Calculated properties

- alpha-MgH2 (001), slab thickness = 18.0 Å: r2SCAN+D4 valence band maximum below the vacuum level 5.68 eV
- HfMgN2 (110) (I-42d, #122), slab thickness = 5.1 Å: GGA-PBE valence band maximum below the vacuum level 3.86 eV
- Ge2SSe, neutral S vacancy defect (VS) in a sheet, 36-atom supercell: GGA-PBEsol valence band maximum below the vacuum level 4.43 eV
- As2S3, sheet: GGA-PBE valence band maximum below the vacuum level 5.99 eV
- Pb6S3SeTe2 (110) (P2/m, #10), slab thickness = 7.6 Å: LDA valence band maximum below the vacuum level 4.99 eV
- Sn3S2Se4 (Cm, #8), sheet, thickness 1 layer: optB86b-vdW (remark: doubtful) valence band maximum below the vacuum level 6.09 eV
- MoWTe4 (C2/m, #12), sheet, thickness 1 layer: GGA-PBEsol valence band maximum below the vacuum level 4.75 eV
- α-SnSe, sheet, 2 monolayers: GGA-PBEsol valence band maximum below the vacuum level 4.46 eV [experiment: SnSe (orthorhombic (GeS-type, Pnma)): ionisation energy 4.92 eV ((100) face, XPS secondary cut-off)]
- rock-salt RbF (Fm-3m), (001) surface, 11.5 Å film: GGA-PBE valence band maximum below the vacuum level 5.68 eV
- AlBAsSb (R3m), (11-20) surface, 3.9 Å film: GGA-PBE valence band maximum below the vacuum level 5.18 eV
- ScAl3N4 (Cm), (010) surface, 6.4 Å film: GGA-PBEsol valence band maximum below the vacuum level 5.08 eV
- SnSiGe2 (11-20) (R3m, #160), 4.1 Å slab, dangling bonds saturated with H: GGA-PBEsol valence band maximum below the vacuum level 4.95 eV
- MnZnS2 (P3m1), (11-20) surface, 3.8 Å film: r²SCAN (remark: not the ground state) valence band maximum below the vacuum level 5.67 eV
- CuPt-ordered InGaSb2 (R3m), (11-20) surface, 8.9 Å film: LDA valence band maximum below the vacuum level 4.77 eV
- Na3As-type Rb3As (P63/mmc), (0001) surface, 10.9 Å film: r²SCAN valence band maximum below the vacuum level 1.90 eV
- InS (P63/mmc, #194), sheet, thickness 1 layer: HSE06@PBE valence band maximum below the vacuum level 6.92 eV
- HfSnMoS6, sheet: GGA-PBEsol valence band maximum below the vacuum level 5.74 eV
- rock-salt KCl (Fm-3m), (001) surface, 9.4 Å film: PBE0@PBE valence band maximum below the vacuum level 7.65 eV [experiment: KCl (Fm-3m): ionisation energy 8.72 eV (photoelectric threshold)]
- CaGeSi (11-20) (R3m, #160), slab thickness = 3.9 Å: r²SCAN (remark: doubtful) valence band maximum below the vacuum level 3.03 eV
- ZrO2, (001) film, thickness ≈ 8 Å, Hf substituted for the outermost Zr: GGA-PBE valence band maximum below the vacuum level 5.33 eV
- Al2GaIn2As5 (11-20) (R3m, #160), slab thickness = 4.1 Å: LDA valence band maximum below the vacuum level 5.49 eV
- In2SeS (P-3m1, #164), sheet, 3 monolayers: PBE+D3 (remark: doubtful) valence band maximum below the vacuum level 5.85 eV
- Mg4I5Br3 (Cm, #8), sheet, thickness 1 layer: r2SCAN+D3(BJ) valence band maximum below the vacuum level 6.77 eV
- NbAlO4 (010) (Cmmm, #65), slab thickness = 6.5 Å: LDA valence band maximum below the vacuum level 7.39 eV